Within PET-OMAD-S (machine-learned potential), TiRuIrSn in I-4m2 is found to have a shear modulus (Hill average) of 103.3 GPa, a Young's modulus (Hill average) of 267.4 GPa, an elastic constant C11 of 327.4 GPa, an elastic constant C12 of 159.1 GPa, an elastic constant C13 of 163.3 GPa and an elastic constant C33 of 322.7 GPa. Hf2SnS4Se2 in P-3m1 (+3.6% shear strain between [0001] and [1-100]) was studied in r2SCAN+D3(BJ)-ATM, where its energy relative to the unstrained cell equals 0.637 meV/atom and its shear stress equals 0.222 GPa. Pb2CdSeS2 in C2/c was studied in DFT (PBEsol) (remark: doubtful: it relaxed to a cell whose proportions differ from the given one's by over 8%), where its hole mass (harmonic mean over directions) equals 0.208 m_e, its shear modulus (Hill average) equals 26.37 GPa, its Young's modulus (Hill average) equals 69.20 GPa, its highest zone-centre vibration of the computed cell equals 232.0 cm⁻¹, its energy of mixing from Pb2CdS3 and Pb2CdSe3 in the Immm structure equals 3.566 meV/atom and its Poisson's ratio (Hill average) equals 0.312. Within SG4, beta-silicon nitride (under uniaxial strain of -1% in the [0001] direction) is found to have a volume of 10.3 Å³ per atom. Experimentally, unstrained Si3N4 (P63/m) has a volume of 10.39 Å³/atom (150 K, diffraction). InAl3N3As in P3m1 was studied in optB88-vdW, where its formation energy equals -0.85 eV per atom. PbMg2ZnSeTe3 in Amm2 was studied in DFT (PBEsol), where its formation energy equals -0.59 eV per atom. Within HISS+SOC, tantalum(V) nitride (Ta3N5) in Cmcm (+2.25% equibiaxial strain in (010)) is found to have a computed band gap of 2.56 eV. Within DFT (r2SCAN), NaScSSe in P3m1 is found to have a computed band gap of 2.11 eV.